DFT results

δ-niobium nitride, external pressure of 7.5 GPa
functional: WC
mean Fermi velocity: 8.909 10⁵ m/s

NiS (P42/mmc), on the lattice of PtS
functional: DFT (LDA)
mean Fermi velocity: 1.663 10⁵ m/s
largest spin moment on one atom: 0.000 μB
measured: unstrained NiS (B8, P63/mmc): ordered moment 1.5 μB (for Ni, 0 K)

MnTe (P63/mmc), +2.25% shear strain between [0001] and [11-20]
functional: DFT-PBEsol
mean Fermi velocity: 3.386 10⁵ m/s
largest spin moment on one atom: 3.745 μB
energy relative to the unstrained cell: 1.133 meV/atom
shear stress: 0.742 GPa
measured: unstrained MnTe (P63/mmc): ordered moment 4.35 μB (single crystal, for Mn, single-crystal neutron diffraction at 90 K)

L10 CuNi
functional: DFT (LDA)
mean Fermi velocity: 3.108 10⁵ m/s

PtAu (P-6m2)
functional: DFT-PBEsol
mean Fermi velocity: 7.205 10⁵ m/s

α′-InAg3, +0.8% (111) biaxial strain
functional: WC
mean Fermi velocity: 11.71 10⁵ m/s

hexagonal CuRh (P63/mmc), fixed CoCu cell
functional: DFT-PBE
mean Fermi velocity: 3.212 10⁵ m/s
largest spin moment on one atom: 0.000 μB
Drude plasma energy (mean over directions): 7.110 eV
Drude plasma energy (in the basal plane): 8.187 eV
Drude plasma energy (along c): 4.196 eV
resistivity times mean free path, ρλ (mean over directions): 5.134 10⁻¹⁶ Ω m²

tetragonal Co2AgTa (P4/mmm)
functional: DFT-r2SCAN
mean Fermi velocity: 4.296 10⁵ m/s

Ag2InSn (P-6m2)
functional: DFT (LDA)
remark: doubtful
mean Fermi velocity: 9.562 10⁵ m/s

hcp aluminum, hexagonal close-packed starting structure
functional: LDA (VWN)
remark: doubtful
mean Fermi velocity: 14.82 10⁵ m/s

cubic BiCuCe (F-43m)
functional: DFT-PBE
mean Fermi velocity: 0.915 10⁵ m/s
largest spin moment on one atom: 0.678 μB

SbBP2 (P3m1), on the lattice of AlBP2
functional: r2SCAN+D3(BJ)
remark: doubtful
mean Fermi velocity: 5.694 10⁵ m/s

rhombohedral NbVCB (R3m)
functional: DFT (LDA)
mean Fermi velocity: 3.777 10⁵ m/s

hexagonal hafnium nitride (P63/mmc)
functional: WC
remark: doubtful: the k-mesh, or the interpolation on it, may be too coarse
mean Fermi velocity: 4.852 10⁵ m/s

hexagonal ordered TiSi0.5Ge0.5 (P-6m2), (11-20) plane strained biaxially by +2%, remaining dimensions unchanged
functional: DFT-PBEsol
mean Fermi velocity: 2.915 10⁵ m/s
energy relative to the unstrained cell: 11.00 meV/atom
mean in-plane stress, positive in tension: 5.164 GPa

rock salt nickel hydride
functional: DFT-PBEsol
mean Fermi velocity: 4.332 10⁵ m/s
shear modulus (Hill average): 78.54 GPa
Young's modulus (Hill average): 211.0 GPa
elastic constant C11: 318.9 GPa
elastic constant C12: 176.6 GPa
elastic constant C44: 83.88 GPa